Calculated properties

MS-PBEl gives HfWSi$_2$C$_4$ (space group P3m1, no. 156) (P3m1 chemical order, 10% hetero-pairs) an electronic DOS in a window of about ±0.4 eV centered on the Fermi energy of 0.253 states/eV per atom and a ΔE relative to the P3m1 ordered structure (20% unlike pairs) of -20.93 meV per atom. AM05 predicts that PbGeAs$_2$O$_8$ (space group C2/m, no. 12) has a CBM effective mass of 0.49 m_0. PBEsol predicts that the Mg-Zr-Mo compound MgZr$_2$Mo (space group P4/mmm, no. 123) (+2.25% uniaxial strain parallel to [001]) has an electronic DOS in a window of about ±0.2 eV centered on the Fermi energy of 0.994 states/eV per atom, an avg. Fermi velocity v$_F$ of 3.063 10⁵ m/s, an E$_{strained}$ − E$_{unstrained}$ of 1.538 meV per atom and an axial stress under uniaxial loading (tensile positive) of 1.000 GPa. PBEsol gives body-centered cubic tantalum metal an average volume per atom of 18 Å^3/atom. Measurements on Ta (Im-3m) find a volume of 18.01 Å³/atom (diffraction).